Computed values

Calculations on HfTa3Al2C2 [No. 156] with PET-OMat-S (machine-learned potential) yield an energy of formation of -0.6 eV per atom. With DFT (LDA), we obtain for ZrMoN [No. 156] an energy of formation of -1.2 eV per atom. Calculations on HfZrCN [No. 156] with RPBE yield an energy of formation of -1.2 eV per atom. Calculations on RuRhAgTi [No. 216] with DFT-PBEsol yield an energy of formation of -0.1 eV per atom. With DFT-PBEsol, we obtain for Cs2KLa3S6 [C2/m] an energy of formation of -1.9 eV per atom. Calculations on TaW7 [Im-3m] with DFT-PBEsol yield an energy of formation of -0.1 eV per atom. With DFT (r2SCAN), we obtain for Rb4ClF3 [No. 221] (remark: doubtful: it includes the strain energy of another functional's geometry) an energy of formation of -2.6 eV per atom. With DFT-PBEsol, we obtain for TaAl [P-3m1] an energy of formation of 0.0 eV per atom. In experiments on TaAl (phase not stated), the formation enthalpy is -19.2 kcal/mol (298 K). Calculations on In2AlSb2As [No. 119] with DFT (LDA) yield an energy of formation of -0.1 eV per atom. With MS2, we obtain for SrCd2Sb2 [No. 164] (remark: doubtful: it includes the strain energy of another functional's geometry) an energy of formation of -0.5 eV per atom. Calculations on LiGaO2 [I41/amd] with DFT-PBEsol yield an energy of formation of -2.1 eV per atom. Calculations on 3R-CaSi2 with DFT-PBEsol yield an energy of formation of -0.4 eV per atom. In experiments on CaSi2 (6-layer polytype, R-3m), the formation enthalpy is -113.4 kJ/mol (powder, 298 K, Knudsen effusion mass spectrometry and microbalance). With DFT (LDA), we obtain for Cr3Sn [No. 223] an energy of formation of 0.2 eV per atom. With r2SCAN+SOC, we obtain for ordered NbZr0.5Ti0.5N2 [No. 99] (remark: doubtful: it includes the strain energy of another functional's geometry) an energy of formation of -1.5 eV per atom. With DFT (r2SCAN), we obtain for VTaCO [No. 187] an energy of formation of -1.0 eV per atom. Calculations on Nb2CSn MAX phase with DFT-PBE (remark: doubtful: it includes the strain energy of another functional's geometry) yield an energy of formation of -0.5 eV per atom. With DFT-PBEsol, we obtain for ZrTaNb2N4 [No. 99] an energy of formation of -1.3 eV per atom. Calculations on W7Nb [No. 200] with PET-OMAD-S (machine-learned potential) yield an energy of formation of 0.1 eV per atom. Calculations on CuPt-ordered In2PAs [R3m] with PET-OMAD-S (machine-learned potential) yield an energy of formation of -0.2 eV per atom. With DFT (LDA), we obtain for SbGaP2 [R3m] (remark: doubtful: it includes the strain energy of another functional's geometry) an energy of formation of 0.1 eV per atom. With PET-OMAD-S (machine-learned potential), we obtain for ordered Al0.75In0.25P [No. 215] an energy of formation of -0.5 eV per atom. With DFT (LDA), we obtain for Ti2ScN [No. 194] (remark: doubtful: it includes the strain energy of another functional's geometry) an energy of formation of -1.1 eV per atom. With DFT-PBEsol, we obtain for LaPd [No. 63] an energy of formation of -0.8 eV per atom. As measured, it has a formation enthalpy of -150 kJ/mol (298 K, high temperature calorimetry). With MS2, we obtain for InAlN2 [P3m1] (remark: doubtful: it includes the strain energy of another functional's geometry) an energy of formation of -0.6 eV per atom. Calculations on CaCN2 [No. 166] with DFT-PBEsol yield an energy of formation of -1.0 eV per atom. Measurements on it find a formation enthalpy of -352 kJ/mol (298 K). With DFT-PBE, we obtain for ordered Zr0.75Ti0.25NiSn [No. 215] an energy of formation of -0.7 eV per atom. Calculations on Na4H3Cl [No. 221] with PET-OMAD-S (machine-learned potential) yield an energy of formation of -0.6 eV per atom. With AM05, we obtain for CdSe [P63/mmc] an energy of formation of -0.5 eV per atom. As measured, CdSe (P63mc) has a formation enthalpy of -0.7053 eV/atom (298 K). Calculations on CdCuSi [No. 194] with DFT-PBE (remark: doubtful: it includes the strain energy of another functional's geometry) yield an energy of formation of 0.2 eV per atom. With DFT (r2SCAN), we obtain for RuNbCN [No. 160] an energy of formation of -0.4 eV per atom. With DFT-PBEsol, we obtain for B2 YRh [Pm-3m] an energy of formation of -0.8 eV per atom. Experiment gives it a formation enthalpy of -152 kJ/mol. With PBE+D3, we obtain for ordered AgAl0.5Ga0.5Te2 [No. 82] an energy of formation of -0.3 eV per atom.